First-principles data

Sc₂S₃ (Fddd), lead at the scandium position (site 2 of 2), substituted fraction x = 1/16 / HSEsol / calculated widest DOS gap near the Fermi level E_F: 1.008 eV / calculated energy of the lowest unoccupied state relative to the highest occupied state: 0.000 eV [experiment: Sc2S3 (Fddd): optical gap = 2.53 eV (at an unstated temperature, by diffuse reflectance, on a powder)]
PtNi₂ (P2₁/m), (010)-oriented surface, 4.0 Å thick film / DFT (PBEsol) / calculated E_g: 0.00 eV
Zr2TaC3 (P-3m1), (10-10) surface, 5.6 Å film / DFT (PBEsol) / calculated E_g: 0.00 eV
MoW2S3Te3, sheet / HSE06@PBE (remark: doubtful) / conduction band minimum below the vacuum level: 4.29 eV
TiVGe₂Si₂ (F222), neutral germanium-on-titanium antisite defect, vs. pure elements, 36 atoms/cell / DFT (PBEsol) / defect formation enthalpy ΔH_f: 4.68 eV
MoWS₄ (C2/m), 2D slab, number of layers: 2 / PBE+D3(BJ) / cleavage energy E_cl: 0.56 J m⁻²
In₂Ga₂S₃Se (Pm) / DFT (PBEsol) / formation energy per atom: -0.53 eV per atom
ZrSnSe₄ (P2/m) / DFT-LDA / N(E) within ~0.2 eV of E_F: 0.265 states/eV per atom / VRH shear modulus G: 17.80 GPa / VRH Young's modulus: 46.21 GPa
calcite-type MnCO₃, neutral oxygen self-interstitial, supercell of 40 atoms / B3LYP / calculated widest DOS gap near the Fermi level E_F: 4.649 eV / calculated energy of the lowest unoccupied state relative to the highest occupied state: 4.649 eV / cell spin magnetic moment: 0.000 μB / highest spin moment of any atom: 4.261 μB
In₂PBr (Pmn2₁), 2D slab, layer number N = 1 / PET-OMat-S+D3(BJ) (machine-learned potential) / cleavage energy E_cl: 0.21 J m⁻²
TaAl (P4/mmm) / DFT (PBEsol) / lattice parameter a: 2.806 Å / length of lattice vector c: 4.162 Å
TiTaAl₄ (Amm2), (010)-oriented surface, 3.9 Å thick film / DFT (PBEsol) / vacuum work function: 4.23 eV
Al₄P₃As (Cm), (010)-oriented surface, 7.8 Å thick film / PBE+D3(BJ) / conduction band minimum below the vacuum level: 4.19 eV
HfZrTiN₃ (Imm2), (010)-oriented surface, 6.7 Å thick film / DFT (PBE) / vacuum work function: 2.44 eV
InLiO (P4/mmm) / DFT-LDA / N(E) within ~0.2 eV of E_F: 0.146 states/eV per atom
scheelite ZrGeO₄, (001)-oriented surface, 5.3 Å thick film / MS2 / calculated smallest direct gap: 4.213 eV
WTe2CrO12 (Pmm2) / DFT (PBE) (remark: doubtful) / cell volume per atom: 13.6 Å^3/atom
Sb₄SeTe₅ (C2/m), 2D slab, layer number N = 1 / r2SCAN meta-GGA / conduction band minimum below the vacuum level: 4.25 eV
Ge₃C (P3m1) / DFT (PBEsol) / lattice parameter a: 3.611 Å / length of lattice vector c: 12.10 Å / calculated density: 5.586 g/cc / average nearest-neighbor distance: 2.145 Å / shortest interatomic distance d_min: 1.989 Å
Na₂TaNbO₆ (R3), neutral vacancy on the niobium sublattice, supercell of 40 atoms / DFT (PBE) / mean outward displacement of first-shell atoms from the defect site: 0.216 Å / maximum host-atom displacement: 0.303 Å
anti-CdI2-type Ti₂O, (10-11)-oriented surface, 11.4 Å thick film / AM05+U / N(E) within ~0.2 eV of E_F: 0.530 states/eV per atom
Ge2SiN4 (P21/m), C substituting for N (site 1 of 4), 1 in 16 / HSE06@PBE / calculated energy of the lowest unoccupied state relative to the highest occupied state: 1.821 eV / cell spin magnetic moment: 1 μB / highest spin moment of any atom: 0.238 μB
Sb2S2BrI, sheet / DFT (PBEsol) / conduction band minimum below the vacuum level: 3.90 eV
Zn4Se3Te (P1) / PET-OMat-S+D3(BJ) (machine-learned potential) / cell volume per atom: 24.0 Å^3/atom
PdNiSi₂ (P2₁/m), (001)-oriented surface, 17.8 Å thick film / DFT (PBE) / surface energy: 1.63 J m⁻²
WAs (I4₁md), (110)-oriented surface, 4.7 Å thick film / PET-OMAD-S (machine-learned potential) / surface energy: 1.22 J m⁻²
CoCu₂Al₃ (P4/mmm) / DFT-LDA / N(E) within ~0.4 eV of E_F: 0.338 states/eV per atom / spin polarization ratio near the Fermi energy: -7.14 % / highest spin moment of any atom: 0.490 μB
NaCl-type AlAs, (001)-oriented surface, 8.0 Å thick film / DFT (PBE) / surface energy: 0.47 J m⁻²
Ga₂NP (P3m1), (11-20)-oriented surface, 5.3 Å thick film / DFT (PBEsol) / IP: 5.38 eV
SnSiC₂ (P3m1), neutral vacancy on the tin sublattice (site 3 of 3), supercell of 36 atoms / DFT (PBEsol) (remark: doubtful: the moment doesn't fit the electron count, so bands are partly filled on this k-mesh) / cell spin magnetic moment: 2.248 μB / highest spin moment of any atom: 0.353 μB
Mg₄Zn₃O₇ (Cm) / HSE06@PBE / calculated widest DOS gap near the Fermi level E_F: 4.427 eV / calculated energy of the lowest unoccupied state relative to the highest occupied state: 4.427 eV
rock-salt BaO (Fm-3m), (001)-oriented surface, 8.2 Å thick film / DFT (PBEsol) / conduction band minimum below the vacuum level: 1.03 eV [experiment: BaO (Fm-3m): electron affinity = 1 eV (single crystal, approximate value, optical)]